Ir2NbTa (P4/mmm, No. 123), biaxially strained by -1.6% in the (001) plane / r2SCAN / N(E) within ~0.2 eV of EF: 0.763 states/eV per atom / E_strained − E_unstrained: 11.93 meV/atom / half-trace of the in-plane stress tensor (compression negative): -7.254 GPa
CeB2C2 (P4/mbm, No. 127) / PBEsol / N(E) within ~0.2 eV of EF: 0.862 states/eV per atom / largest atomic spin magnetic moment: 0.000 μ_B [measured: ordered moment = 1.5 μB (for Ce, 4.7 K, neutron powder diffraction)]
Au5Rb (P6/mmm, No. 191) / r2SCAN+D3(BJ) / N(E) within ~0.2 eV of EF: 0.209 states/eV per atom
W3Nb2 (Fmmm, No. 69), (001)-plane biaxial strain: +3%, cell clamped out of plane / PBEsol / N(E) within ~0.2 eV of EF: 0.566 states/eV per atom / E_strained − E_unstrained: 48.26 meV/atom / half-trace of the in-plane stress tensor (compression negative): 15.20 GPa
HfN (P6_3/mmc, No. 194), initial space group P63/mmc / PBEsol / N(E) within ~0.2 eV of EF: 0.238 states/eV per atom / mean Fermi velocity ⟨vF⟩: 7.359 10⁵ m/s
TaW (Cmme), +1% biaxial strain in the (100) plane / PBEsol / N(E) within ~0.2 eV of EF: 0.716 states/eV per atom / mean Fermi velocity ⟨vF⟩: 5.848 10⁵ m/s / E_strained − E_unstrained: 3.681 meV/atom / half-trace of the in-plane stress tensor (compression negative): 3.778 GPa
Cu3VTi2 (P3m1, No. 156), P = 2 GPa / AM05 / N(E) within ~0.2 eV of EF: 0.919 states/eV per atom
VTi2ZrSi4 (Pmm2, No. 25), P = 8 GPa / r2SCAN / N(E) within ~0.2 eV of EF: 0.477 states/eV per atom
NbSTe (R3m) / r2SCAN+rVV10 / N(E) within ~0.2 eV of EF: 1.055 states/eV per atom / mean Fermi velocity ⟨vF⟩: 1.904 10⁵ m/s
Fe2O3 (R-3c, No. 167) / LDA / N(E) within ~0.2 eV of EF: 0.821 states/eV per atom / spin polarisation of the electronic states near the Fermi level: -97.33 % / largest atomic spin magnetic moment: 0.907 μ_B [measured: ordered moment = 4.9 μB (α, for Fe)]
Mn6GaSn (P-6m2), spins alternating (0001) planes / AM05 / N(E) within ~0.2 eV of EF: 0.809 states/eV per atom / spin polarisation of the electronic states near the Fermi level: -8.04 % / largest atomic spin magnetic moment: 1.954 μ_B
B2 AlRu (Pm-3m) / PBE / N(E) within ~0.2 eV of EF: 0.829 states/eV per atom / G_VRH: 107.9 GPa / E_Hill: 275.0 GPa / elastic stiffness constant C11: 316.0 GPa / elastic stiffness constant C12: 146.1 GPa / elastic stiffness constant C44: 126.7 GPa [measured: shear modulus = 106 GPa (polycrystal, experimental column of Table 8), Young's modulus = 267 GPa (B2)]
Al4NiRhMo2 (R-3m, No. 166) / PBE / N(E) within ~0.2 eV of EF: 1.110 states/eV per atom
Al3Ir2Mn3 (P-6m2, No. 187), -1% [0001] uniaxial strain / PBE / N(E) within ~0.2 eV of EF: 0.577 states/eV per atom / spin polarisation of the electronic states near the Fermi level: -28.22 % / largest atomic spin magnetic moment: 3.250 μ_B / E_strained − E_unstrained: 1.020 meV/atom / uniaxial normal stress (compression negative): -2.681 GPa
PtSnVSe6 (P3m1, No. 156), +1.5% [11-20] uniaxial strain / LDA / N(E) within ~0.2 eV of EF: 0.389 states/eV per atom / spin polarisation of the electronic states near the Fermi level: 71.84 % / largest atomic spin magnetic moment: 1.561 μ_B
CrKAs (P4/nmm, No. 129) / LDA / N(E) within ~0.2 eV of EF: 0.831 states/eV per atom / largest atomic spin magnetic moment: 2.230 μ_B
MoSnS4, two-dimensional crystal / LDA / N(E) within ~0.2 eV of EF: 0.323 states/eV per atom
In4PSb3 (P3m1, No. 156), using the In4AsSb3 cell parameters / PBEsol / N(E) within ~0.2 eV of EF: 0.058 states/eV per atom
GeSi4C4Sn (Imm2, No. 44), biaxially strained by -1.5% in the (001) plane / PBE (remark: doubtful: the k-mesh, or the interpolation on it, may be too coarse) / N(E) within ~0.2 eV of EF: 0.145 states/eV per atom
Co3Ru (Cmmm, No. 65) / PBE / N(E) within ~0.2 eV of EF: 1.566 states/eV per atom / mean Fermi velocity ⟨vF⟩: 2.640 10⁵ m/s / spin polarisation of the electronic states near the Fermi level: -28.35 % / largest atomic spin magnetic moment: 1.700 μ_B
B82 InNi2, P = 2 GPa / LDA (remark: doubtful) / N(E) within ~0.2 eV of EF: 0.639 states/eV per atom
AlPAs2 (P-3m1), on the lattice of AlBAs2 / r2SCAN / N(E) within ~0.2 eV of EF: 0.373 states/eV per atom
Zr3CN (R-3, No. 148), biaxially strained by -2% in the (0001) plane / LDA / N(E) within ~0.2 eV of EF: 0.687 states/eV per atom
Au2In (P63/mmc) / PBE / N(E) within ~0.2 eV of EF: 0.285 states/eV per atom
Ga3AsSb2 (P3m1, No. 156), biaxially strained by +1% in the (0001) plane / r2SCAN (remark: doubtful) / N(E) within ~0.2 eV of EF: 0.020 states/eV per atom
NiCoMn (P3m1, No. 156), (0001)-plane biaxial strain: +3%, cell clamped out of plane / LDA / N(E) within ~0.2 eV of EF: 1.838 states/eV per atom / mean Fermi velocity ⟨vF⟩: 2.309 10⁵ m/s / largest atomic spin magnetic moment: 0.002 μ_B
Nb / PBEsol / N(E) within ~0.2 eV of EF: 1.488 states/eV per atom / mean Fermi velocity ⟨vF⟩: 5.719 10⁵ m/s / melting temperature Tm: 2627 K [measured: melting point = 2468 °C (annealed)]
TaNbCN (P-6m2), -1% biaxial strain in the (0001) plane / PBE / N(E) within ~0.2 eV of EF: 0.474 states/eV per atom
CaCu5-type Co5La, biaxially strained by -1% in the (0001) plane / LDA / N(E) within ~0.2 eV of EF: 1.727 states/eV per atom / spin polarisation of the electronic states near the Fermi level: -76.13 % / largest atomic spin magnetic moment: 1.428 μ_B [measured: unstrained Co5La (P6/mmm): ordered moment = 1.76 μB (for Co, 293 K, time-of-flight neutron powder diffraction)]
L10 PdFe / PBE / N(E) within ~0.2 eV of EF: 0.702 states/eV per atom / mean Fermi velocity ⟨vF⟩: 4.411 10⁵ m/s / spin polarisation of the electronic states near the Fermi level: -59.38 % / largest atomic spin magnetic moment: 3.041 μ_B [measured: ordered moment = 3.01 μB (for Fe, extrapolated from room temperature to 0 K, by neutron diffraction)]
MgNi4Ge (P-6m2, No. 187) / LDA / N(E) within ~0.2 eV of EF: 0.619 states/eV per atom
Ge2InSbTe5 (P3m1, No. 156) / rVV10 / N(E) within ~0.2 eV of EF: 0.345 states/eV per atom